With CHGNet 0.3.0 (machine-learned potential), we obtain for TiV₃O₈ (P2/m) (remark: without LO-TO splitting) a highest Γ-point phonon frequency of 684 cm^-1.
With r2SCAN, we obtain for HfN (P6₃/mmc) a lowest q = 0 optical phonon frequency ν_opt (minus sign if imaginary) of 127.9 cm^-1.
With r2SCAN, we obtain for half-Heusler ZrCoBi (uniaxial [110] strain of -1.5%) a computed direct band gap of 1.873 eV.
With LDA, we obtain for double perovskite MgLa₂TiO₆ (remark: doubtful) a hole eff. mass (directional harmonic avg.) of 1.151 m₀.
With AM05, we obtain for α-CsCl (+1.5% biaxial strain parallel to (001)) a strain energy per atom of 2.060 meV/atom and an average in-plane stress (σ_xx + σ_yy)/2 (tensile > 0) of 0.603 GPa.
With PBE+D3(BJ), we obtain for BiSbTe3 (R3m) (remark: without LO-TO splitting) a highest Γ-point phonon frequency of 158 cm^-1. As measured, BiSbTe3 (alloy, R-3m) has a highest zone-centre phonon of 155.5 cm⁻¹ (Raman).
With PBEsol, we obtain for klockmannite CuSe (P63/mmc) (+0.8% uniaxial strain along [0001]) a cell length a of 3.964 angstrom, a lattice parameter c of 17.34 angstrom, a density ρ of 6.017 g/cm³, an average nearest-neighbor distance of 2.353 angstrom, a minimum distance from Cu to its nearest neighbors of 2.289 angstrom and a longest Cu–neighbour distance in the first coordination sphere of 2.456 angstrom. As measured, unstrained CuSe (P63/mmc) has a density of 5.99 g/cm³ (298 K). As measured, unstrained CuSe (klockmannite, P63/mmc) has a = 3.93, c = 17.22 Å.
Calculations on ZnInAlS4 (I-4) with PET-MAD-S 1.6+D3(BJ) (machine-learned potential) yield a lowest q = 0 optical phonon frequency ν_opt (minus sign if imaginary) of 95.09 cm^-1.
Calculations on Ni₄SiPd₃ (Pm) (moments aligned ferromagnetically) with r2SCAN yield a magnetic moment of 0.28 μ_B/atom.
Calculations on RbCs₄F₃Br₂ (P4/mmm) with PBE yield an E_f of -2.21 eV/atom.
Calculations on LiCoPO4 (I-4) with rev-vdW-DF2 yield a density ρ of 3.205 g/cm³, an average nearest-neighbor distance of 1.676 angstrom, a cell length a of 4.751 angstrom, a lattice parameter c of 7.385 angstrom and a minimum Co–neighbor distance d_min of 1.971 angstrom.
Calculations on AlB2N3 (C2/m) with r2SCAN+rVV10 yield a computed direct band gap of 3.448 eV.